Calculated properties

orthorhombic tridymite (SiO2) [C2221], at 4.5 GPa / RS-DDH / theoretical smallest direct gap: 10.24 eV; vs observed: SiO2 (P42/mnm) at ambient pressure: optical gap = 8.75 eV (single crystal, 290 K, optical absorption threshold)
rhombohedral LiFe2IO6 [R3] / HSE06 / theoretical smallest direct gap: 3.140 eV / largest atomic spin magnetic moment: 4.080 μ_B
trigonal Ba2SH2 [P-3m1], at a pressure of 4.5 GPa / MN15-L / theoretical smallest direct gap: 1.887 eV
wolframite-type gallium tantalate [P2/c] / DD-RSH-CAM / theoretical smallest direct gap: 6.611 eV
Ag2CaSnCl6 [R3], on the lattice of Ag2PbSnCl6 / PBE0 / theoretical smallest direct gap: 5.226 eV
triclinic Ga4Se3S5 [P1], (001) in-plane biaxial strain of +2.4% / r²SCAN / theoretical smallest direct gap: 1.253 eV
trigonal Cu2ThSb2 [P-3m1], at the lattice parameters of Na2ThSb2 / HSE06 / theoretical smallest direct gap: 0.989 eV
Li2TlGaTe4 [I-4], -1% uniaxial strain along [001] / PBEsol+D3(BJ) / theoretical smallest direct gap: 1.196 eV
NaLiH2S2 [C2] / B1WC / theoretical smallest direct gap: 4.438 eV
trigonal Mg3Cd2HgSe6 [P3m1] / LDA / theoretical smallest direct gap: 0.495 eV
orthorhombic CuAsS2 [Pnma] / HSE06 / theoretical smallest direct gap: 1.121 eV
trigonal Be4CdZn3Te8 [P3m1] / HSE06 / theoretical smallest direct gap: 2.351 eV